First-principles data

compound  symmetry  system  functional  remark  result  experiment
CsMgBr3  P63/mmc  -  DFT-PBEsol  -  m_e* 0.30 mₑ  -
gamma′-Fe4C  Pm-3m  -1.5% uniaxial strain along [111]  DFT-PBE  -  magnetic moment per atom 1.6 μ_B/atom  -
TaWS2Se2  P-6m2  -  PET-OMat-S (machine-learned potential)  doubtful: it includes the strain energy of another functional's geometry  ΔE_f -0.8 eV atom⁻¹  -
tetragonal Bi2EuO4Br  P4/mmm  biaxially strained by +2.4% in the (001) plane  DFT-PBE  -  unit cell dimension a 4.044 angstrom; unit cell dimension c 9.251 angstrom; density 7.835 g/cm³; average nearest-neighbor distance 2.469 angstrom; smallest first-neighbour distance of bismuth 2.285 angstrom; maximum distance from Bi to its first-shell neighbors 2.285 angstrom  unstrained Bi2EuO4Br (P4/mmm): a = 3.901, c = 9.179 Å (powder X-ray diffraction)